formula & symmetry & system & functional & remark & result & lab value \\
\hline
half-Heusler TaIrSn (110) & - & - & r²SCAN & - & E$_{vac}$ − E$_{F}$ 4.5 eV & - \\
BeB$_{2}$O$_{4}$ & Cc & - & r²SCAN & - & incompressibility 245 GPa & - \\
TaPt2 & P-3m1 & - & r²SCAN & - & mean atomic volume 16 A^3/atom & TaPt2 (Cmcm): volume 15.90 Å³/atom (diffraction) \\
CuNb$_{2}$O$_{6}$ & P2$_{1}$/c & - & r2SCAN+U+rVV10 & - & heat of formation -2.5 eV atom⁻¹ & - \\
Ti2Ta3W2N8 & P-6m2 & - & r²SCAN & - & mean atomic volume 10 A^3/atom & - \\
MnSnSb$_{2}$ & I-42d & - & r2SCAN+rVV10 & - & max. atomic moment 4.23 μB; spontaneous magnetization 0.00 T; energy advantage of parallel spin alignment over the best alternative arrangement -64 meV per magnetic atom & - \\
RbZr$_{4}$O$_{2}$N$_{3}$ & R-3m & - & r²SCAN & - & mean atomic volume 13 A^3/atom & - \\
Ir$_{3}$PdSi$_{2}$ (101) & P-4m2 & - & r²SCAN & - & E$_{surf}$ 2.0 J m-2 & - \\
NaInSi$_{2}$O$_{6}$ & C2/c & NSP calculation & r²SCAN & - & calculated smallest direct band-gap energy E$_{g}$,dir 4.60 eV & - \\
Ba$_{11}$BiCu$_{6}$W$_{6}$O$_{36}$ & P1 & - & r2SCAN+U & - & crystallographic density D$_{x}$ 7.58 g/cm³; formation energy ΔE$_{cp}$ relative to the most competing phases 62 meV/atom & - \\
Ir$_{5}$Si$_{4}$ (111) & P4/m & - & r²SCAN & - & E$_{vac}$ − E$_{F}$ 4.9 eV & - \\
Cu$_{2}$InAlTe$_{4}$ & I-4 & - & r2SCAN+rVV10 & - & magnetization M 0.0 μB per atom & - \\
MnTi$_{2}$O$_{6}$ & Fddd & - & r2SCAN+U & - & crystallographic density D$_{x}$ 4.13 g/cm³; formation energy ΔE$_{cp}$ relative to the most competing phases 48 meV/atom & - \\
ScCo$_{2}$RuB$_{2}$ (110) & Cmmm & - & RPBE & - & E$_{ad}$ of N using RPBE -1.23 eV & - \\
AgPd7O12 & P2/m & - & r²SCAN & the magnetic order is undecided & max. atomic moment 0.22 μB; spontaneous magnetization 0.01 T; absolute value of the spin polarization at E$_{F}$ 8 %; energy advantage of parallel spin alignment over the best alternative arrangement 0.0 meV per magnetic atom & - \\
SbAs$_{3}$ & Cm & - & r2SCAN+rVV10 & - & crystallographic density D$_{x}$ 5.64 g/cm³; formation energy ΔE$_{cp}$ relative to the most competing phases 27 meV/atom; E$_{coh}$ 2.97 eV atom⁻¹ & - \\
Cu17O18 & P-1 & - & r2SCAN+U+rVV10 & - & crystallographic density D$_{x}$ 6.21 g/cm³; formation energy ΔE$_{cp}$ relative to the most competing phases 36 meV/atom; N(E$_{F}$) 0.07 per eV per atom & - \\
NdTaO$_{4}$ & P2$_{1}$/c & - & r²SCAN & without LO-TO splitting & maximum zone-center phonon frequency (no LO-TO splitting) 862 1/cm & - \\
CsNbTe$_{2}$ (10-12) & P6$_{3}$/mmc & - & r²SCAN & - & E$_{surf}$ 0.2 J m-2 & - \\
NaLuW$_{2}$O$_{8}$ & I-4 & - & r²SCAN & - & E$_{ST}$ (electron) 0.77 eV; self-trapped electron level depth 1.76 eV; energy level below the CBM of an electron self-trapped on W 1.76 eV & - \\
Cu$_{2}$B$_{2}$O$_{5}$ & C2/m & - & r2SCAN+U+rVV10 & - & max. atomic moment 0.74 μB; spontaneous magnetization 0.00 T; energy advantage of parallel spin alignment over the best alternative arrangement -15 meV per magnetic atom & - \\
Nb$_{4}$Pt$_{4}$In$_{3}$Ga & Pmm2 & - & r2SCAN+rVV10 & - & magnetization M 0.0 μB per atom & - \\
tetragonal AgO & - & - & r²SCAN & - & clamped-ion permittivity ε$_{∞}$ computed with the r2SCAN functional 17.76 & - \\
Ba3ZnO & Pnma & (100) surface & RPBE & - & E$_{ad}$ of H using RPBE -0.53 eV; energy of adsorption of NH$_{2}$ (GGA-RPBE) -0.92 eV; relative adsorption energy E$_{ad}$(H) − E$_{ad}$(NH$_{2}$) at the RPBE level 0.38 eV & - \\
Lu$_{3}$CuSiSe$_{7}$ & P6$_{3}$ & arsenic substitutional on selenium (AsSe) & the study of a defect (r2SCAN, along one configuration coordinate) & - & full width at half maximum of the defect emission at 300 K 0.36 eV; defect electron-phonon coupling strength (Huang-Rhys S) 19.7 & - \\
SmNiO3 & Pnma & - & r2SCAN+U & 4f levels left out & calculated energy gap 0.2 eV & - \\
HP$_{2}$O$_{3}$ & P1 & - & r²SCAN & - & calculated smallest direct band-gap energy E$_{g}$,dir 3.53 eV & - \\
Ag$_{2}$ZnCl$_{4}$ & Fd-3m & - & LAK & - & heat of formation -1.2 eV atom⁻¹ & - \\
Ti6TlB11 & R-3m & - & GGA-PBEsol & - & magnetization M 0.0 μB per atom & - \\
Ba$_{3}$Y$_{2}$Zr$_{2}$Si$_{16}$N$_{28}$ & Pm & - & r²SCAN & - & magnetization M 0.0 μB per atom & - \\
Ba$_{9}$Pd$_{6}$N$_{2}$ (0001) & R-3 & - & r²SCAN & - & ionisation energy 3.2 eV & - \\
CsZr$_{3}$Te$_{2}$ & P4/mmm & - & rev-vdW-DF2 & - & magnetization M 0.0 μB per atom & - \\